{"formula": "OsPb15Te24", "sg": "No. 1", "xc": "r2SCAN+rVV10", "volume [Å³ per atom]": 34}
{"formula": "Mn2LaSr3O8", "sg": "No. 38", "xc": "DFT (r2SCAN)", "volume [Å³ per atom]": 13}
{"formula": "Pt5Co24", "sg": "No. 217", "xc": "DFT (r2SCAN)", "volume [Å³ per atom]": 12}
{"formula": "BeCdGe2P4", "sg": "I-4", "xc": "DFT (r2SCAN)", "volume [Å³ per atom]": 20}
{"formula": "KCa(CO3)F", "sg": "P-6m2", "experimental value": "volume 14.34 Å³/atom (295 K, diffraction)", "xc": "r2SCAN+rVV10", "volume [Å³ per atom]": 14}
{"formula": "La2N", "sg": "R-3m", "xc": "DFT (PBEsol)", "volume [Å³ per atom]": 25}
{"formula": "In2Mg3Cl8", "sg": "No. 12", "xc": "r2SCAN+rVV10", "volume [Å³ per atom]": 27}
{"formula": "YLiGe", "sg": "No. 189", "xc": "DFT (PBEsol)", "volume [Å³ per atom]": 20}
{"formula": "VBi7Lu8O32", "sg": "No. 5", "xc": "r2SCANh", "volume [Å³ per atom]": 12}
{"formula": "V47WN24", "sg": "Cm", "xc": "DFT (r2SCAN)", "volume [Å³ per atom]": 10}
{"formula": "ZrSe2S", "sg": "No. 11", "xc": "HSE06+D3", "volume [Å³ per atom]": 21}
{"formula": "rock-salt CaO", "sg": "No. 225", "experimental value": "volume 13.95 Å³/atom (298 K, diffraction)", "xc": "hybrid DFT (HSE06)", "volume [Å³ per atom]": 14}
{"formula": "Ta6Sc30N35S", "sg": "No. 8", "case": "ISPIN = 1", "xc": "DFT (r2SCAN)", "volume [Å³ per atom]": 11}
{"formula": "ZnPtPr2", "sg": "No. 225", "xc": "DFT (r2SCAN)", "volume [Å³ per atom]": 25}
{"formula": "W8Al15NiO48", "sg": "No. 149", "xc": "hybrid DFT (HSE06)", "volume [Å³ per atom]": 9}
{"formula": "In2CdGeAs4", "sg": "No. 121", "xc": "HSEsol", "volume [Å³ per atom]": 26}